Calculated properties

As measured, unstrained RbAuSe (Cmcm) has a volume of 31.76 Å³/atom (diffraction). Calculations on RbAuSe (Cmcm) (+1.6% biaxial strain in the (100) plane) with PBEsol yield a volume of 33 Å³/atom. With SevenNet-l3i5 (machine-learned potential), we obtain for AgYSe2 (P3m1) a volume of 29 Å³/atom. Calculations on Si2CGe (R3m, no. 160) with PBE yield a volume of 16 Å³/atom. Calculations on ordered Si1.5Ge0.5C (Imm2, no. 44) with vdW-DF-C09 yield a volume of 13 Å³/atom. Calculations on Ga5AlP3As3 (Cm, no. 8) (-1% uniaxial strain along [100]) with PET-OMat-S (machine-learned potential) yield a volume of 22 Å³/atom. Measurements on Pt3Pb (Pm-3m) find a volume of 16.71 Å³/atom (diffraction). With optB88-vdW, we obtain for L12 Pt3Pb (Pm-3m, no. 221) a volume of 18 Å³/atom. Calculations on ordered InP0.75As0.25 (Cm, no. 8) with GFN1-xTB (tight binding) yield a volume of 27 Å³/atom. With r2SCAN+rVV10, we obtain for HfSnSe4 (P-3m1, no. 164) a volume of 26 Å³/atom.